First-principles data

| Formula | Space group | System | Functional | Remark | Formation energy [eV per atom] | experimental value |
|---|---|---|---|---|---|---|
| Ti4CrCN4 | I4mm, tetragonal | - | SevenNet-l3i5 (machine-learned potential) | - | -1.33 | - |
| PdNiSn4 | P4/mmm | - | BLYP | - | -0.07 | - |
| Mg2SnO4 | P-3m1 | - | SevenNet-l3i5+D3(BJ) (machine-learned potential) | - | -2.16 | - |
| Ga2AlB2As5 | P1, triclinic | - | MACE-MPA-0 (machine-learned potential) | - | -0.07 | - |
| La2SbS | Imma, orthorhombic | - | r2SCAN meta-GGA | - | -1.93 | - |
| Sr8Te3SeH8 | C2/m, monoclinic | - | PET-OMat-S (machine-learned potential) | - | -1.05 | - |
| Ta4Pd3Au | Pm | - | r2SCAN meta-GGA | - | -0.12 | - |
| ordered NaCdGe0.5Sn0.5 | P-6m2, hexagonal | - | DFT (PBEsol) | - | -0.08 | - |
| CsTaCl3 | P6_3/mmc, hexagonal | - | MACE-MPA-0 (machine-learned potential) | - | -1.30 | - |
| Sr2VInAl2S8 | P-42m, tetragonal | - | PET-OMat-S (machine-learned potential) | - | -1.26 | - |
| LiCa2RuO6 | I4/m, tetragonal | - | WC | - | -2.03 | - |
| Y2CI2 | P-3m1, trigonal | - | r²SCAN+rVV10 | doubtful: it includes the strain energy of another functional's geometry | -1.40 | - |
| Sn4PbSiN2 | P2/m, monoclinic | - | r2SCAN meta-GGA | - | 0.54 | - |
| Fe2Ru9Zn | P4/mmm, tetragonal | - | r2SCAN meta-GGA | doubtful | 0.20 | - |
| Sr2HfPbO6 | R3, rhombohedral | - | HSE06 hybrid DFT | doubtful: it includes the strain energy of another functional's geometry | -2.57 | - |
| Ca2Pt2Zn | Immm, orthorhombic | - | PET-OMat-S (machine-learned potential) | - | -0.89 | - |
| ordered Cd0.2Hg0.4Zn0.4S | R3m, rhombohedral | - | r2SCAN meta-GGA | - | -0.62 | - |
| LaOs2Ga2C | P4/mmm, tetragonal | - | DFT (PBEsol) | - | -0.30 | - |
| CdInSbS | R3m, rhombohedral | - | WC | doubtful: it includes the strain energy of another functional's geometry | -0.29 | - |
| FeCo2Al3 | I4/mmm | - | PET-OMat-S (machine-learned potential) | - | -0.53 | - |
| PtNi2Si6 | I4/mmm | - | r2SCAN meta-GGA | - | -0.35 | - |
| HfSn2SiO8 | Immm, orthorhombic | - | SevenNet-0+D3(BJ) (machine-learned potential) | - | -2.41 | - |
| Ta4Nb2C3 | P3m1, trigonal | - | HSE06 hybrid DFT | - | -0.75 | - |
| TaFeN4 | P2_12_12, orthorhombic | - | DFT (PBEsol) | - | -0.19 | - |
| CdTiGa2 | P4/mmm, tetragonal | - | optB88-vdW | - | -0.21 | - |
| TaCu2 | Immm | - | RPA@PBEsol | doubtful: it includes the strain energy of another functional's geometry | 0.14 | - |
| CaRu2BPb2 | P4/mmm, tetragonal | - | LAK | - | -0.03 | - |
| corundum-type Mg4Ta2O9 | - | 50% unlike-species pairs, P-3c1 ordering | DFT (PBEsol) | - | -2.93 | - |
| ZrPdAuTl | F-43m | - | HSE06 hybrid DFT | doubtful: it includes the strain energy of another functional's geometry | -0.50 | - |
| D022 ZrAl3 | - | - | PET-OMat-S (machine-learned potential) | - | -0.46 | ZrAl3 (D023 tetragonal (tI16), I4/mmm): formation enthalpy = -206.4 kJ/mol (298 K, solution calorimetry in liquid Al) |
| HgSnSeTe | Amm2, orthorhombic | - | SCAN | doubtful: it includes the strain energy of another functional's geometry | -0.10 | - |
| Si3Sb4 | P-43m, cubic | - | SCAN | - | 0.25 | - |